Computed values

PBE0 predicts that jalpaite (Ag3CuS2) has a volume of 19.2 Å³/atom. Experimentally, it has a volume of 18.41 Å³/atom (diffraction).
AM05 predicts that PdCrO2 (R-3m) has a length of lattice vector a of 2.857 Å and a unit-cell edge length c of 18.246 Å. Experimentally, PdCrO2 (R-3m) has a = 2.923, c = 18.093 Å (delafossite, 300 K, hexagonal setting, synchrotron X-ray powder diffraction).
r2SCAN predicts that Fe7C3 (iron carbide) (Pnma, #62) has an elastic stiffness c33 of 392 GPa, an elastic stiffness c44 of 98.2 GPa and an elastic stiffness c66 of 66.0 GPa.
r2SCAN+D3 predicts that ZnAl2O4 spinel has an enthalpy of formation of -2.93 eV atom⁻¹. In the lab, it shows a formation enthalpy of -2071 kJ/mol (298 K).
BEEF-vdW gives NdPO4 (P21/c) a bulk modulus K of 108 GPa. In experiments on NdPO4 (P21/c), the bulk modulus is 127 GPa (polycrystal).
vdW-DF2 predicts that Sr(NO3)2 (Pa-3, #205) has a length of lattice vector a of 7.909 Å. In the lab, it shows a = 7.83 Å (G2_1 type, cubic).
r2SCAN0 gives alpha-BiB3O6 (C2) an orientation-averaged shear modulus G of 34.3 GPa, an isotropic modulus of elasticity E of 85.3 GPa, a Poisson's ratio (polycrystalline average) of 0.244, an elastic stiffness c11 of 225 GPa, an elastic stiffness c12 of 70.4 GPa and an elastic stiffness c13 of 67.8 GPa.
vdW-DF-cx predicts that γ-Ge3N4 (Fd-3m, #227) has a bulk modulus K of 229 GPa. Measurements on it find a bulk modulus of 295 GPa (powder, high-pressure equation of state).
LAK predicts that K2Sn2S5 (potassium tin sulfide) (C2/c, #15) has a length of lattice vector a of 11.270 Å, a cell parameter along the b axis of 7.750 Å, a unit-cell edge length c of 11.781 Å and an angle β between lattice vectors a and c of 108.22 degrees.
r2SCAN predicts that fcc Ca (Fm-3m) has a length of lattice vector a of 5.564 Å. Experimentally, Ca (Fm-3m) has a = 5.582 Å (293 K).
PBE predicts that BeAl6O10 (beryllium aluminum oxide) (P21/c, #14) has an enthalpy of formation of -2.96 eV atom⁻¹. Experimentally, BeAl6O10 (phase not stated) has a formation enthalpy of -1342.6 kcal/mol (298 K).
OFR2 predicts that MnPS3 (C2/m, #12) has a spin contribution to the Mn magnetic moment of 4.20 μB. In experiments on it, the ordered moment is 4.43 μB (for Mn, by neutron diffraction).
r2SCANh predicts that wulfenite (PbMoO4) (I41/a) has a calculated band-gap energy of 3.72 eV.
BEEF-vdW predicts that ErVO4 (erbium vanadium oxide) (I41/amd, #141) has an elastic stiffness c33 of 296 GPa, an elastic stiffness c44 of 45.5 GPa and an elastic stiffness c66 of 22.0 GPa. When ErVO4 (I41/amd) is measured, the C33 is 313 GPa (Brillouin scattering), the C44 is 50.1 GPa (Brillouin scattering) and the C66 is 17.7 GPa (Brillouin scattering).
vdW-DF2 predicts that K3YF6 (potassium yttrium fluoride) (P21/c, #14) has a volume of 19.3 Å³/atom.
AM05 gives SmScO3 (Pnma) a bulk modulus K of 171 GPa.